[DFT (r2SCAN)] spinel Hf3N4: net magnetic moment μ = 0.00 μ_B/atom
[DFT (r2SCAN)] FeY (space group I41/amd): largest atomic magnetic moment = 2.66 μB, saturation magnetisation μ_0M_s = 0.00 T, abs(P(E_F)) = 0.0 %, energy gain of the FM state over the most stable alternative spin configuration = -62 meV per magnetic atom
[DFT (r2SCAN)] AlFeSm (space group Amm2) (remark: 4f moments left out): largest atomic magnetic moment = 2.81 μB, saturation magnetisation μ_0M_s = 0.00 T, abs(P(E_F)) = 0.0 %, energy gain of the FM state over the most stable alternative spin configuration = -65 meV per magnetic atom
[DFT (r2SCAN)] Cr2MoO8W (space group C2): largest atomic magnetic moment = 2.49 μB, saturation magnetisation μ_0M_s = 0.00 T, energy gain of the FM state over the most stable alternative spin configuration = -4 meV per magnetic atom
[DFT (r2SCAN)] AuIn2 (space group R-3m): lowest intraband plasma frequency over all polarization directions = 4.13 eV, max. eigenvalue of the ω_p tensor = 4.58 eV, Fermi velocity (RMS average) = 8.30 10⁵ m/s, resistivity × mean free path (ρλ) = 23.9 10⁻¹⁶ Ω m², ρ × λ (best axis) = 20.5 10⁻¹⁶ Ω m², worst-axis ρλ product = 26.1 10⁻¹⁶ Ω m²
[DFT (r2SCAN)] Be4N4Zr (space group P2/m): net magnetic moment μ = 0.00 μ_B/atom
[HSE06+D3] Br3OP (space group Pnma): calculated minimum vertical gap between the valence and conduction bands = 4.70 eV, ρ = 3.33 g/cc; vs measured: Br3OP (phase not stated): density = 3.342 g/cm³ (194 K)
[DFT (r2SCAN)] CsF3Nb (space group Pm-3m): average volume per atom = 17.6 Å3/atom
[PBE+D3] AsScSe2Ti (space group R3m): average volume per atom = 20.7 Å3/atom
[DFT (r2SCAN)] HfO2 (space group Pca21): calculated band gap = 4.94 eV; vs measured: HfO2 (amorphous): band gap = 5.7 eV (electron energy loss spectroscopy)
[r2SCAN+rVV10] Hf2S3Se3 (space group Pm): average volume per atom = 21.8 Å3/atom
[r2SCAN+U] AlBe2FeO4 (space group P-3m1): shear modulus = 132 GPa, Young's modulus E = 325 GPa
[r2SCAN+rVV10] Cl16Ga4Hg11P4 (space group C2/m): ρ = 5.25 g/cc, formation energy with respect to competing phases = -42 meV atom⁻¹, cohesive energy (E_coh) = 2.46 eV atom⁻¹
[r2SCAN+U] Li2ZnSiO4 (space group I-42m): ρ = 3.56 g/cc, formation energy with respect to competing phases = 15 meV atom⁻¹
[DFT (r2SCAN)] Ba3ClInSe4 (space group I4/mcm): calculated band gap = 2.85 eV
[r2SCAN+U+V (U and V by linear response)] F3RbV (space group P63/mmc), element: V: band gap calculated with r²SCAN+U+V = 5.05 eV
[DFT (PBE)] Mn2NbO8Sb (space group Imm2): ΔE_f = -1.84 eV atom⁻¹
[HSEsol] NaAlTe2 (space group I-42d): calculated band gap = 3.11 eV
[DFT (PBEsol)] Pb2Th5O12 (space group C2/m): net magnetic moment μ = 0.00 μ_B/atom
[DFT (r2SCAN)] SrBi2O6 (space group P-31m): average volume per atom = 16.0 Å3/atom; vs measured: volume = 15.77 Å³/atom (diffraction)
[DFT (r2SCAN)] Ca2CuZn (space group Amm2): ρ = 3.48 g/cc, formation energy with respect to competing phases = 4 meV atom⁻¹, cohesive energy (E_coh) = 2.56 eV atom⁻¹, total DOS at the Fermi energy = 0.62 per eV per atom
[r2SCAN+U] AgF2FeO (space group F222): ΔE_f = -1.68 eV atom⁻¹
[DFT (PBE)] witherite (BaCO3): average volume per atom = 15.9 Å3/atom; vs measured: volume = 15.19 Å³/atom (diffraction)
[DFT (r2SCAN)] ThIr2Ge2 (space group P4/nmm): ΔE_f = -0.89 eV atom⁻¹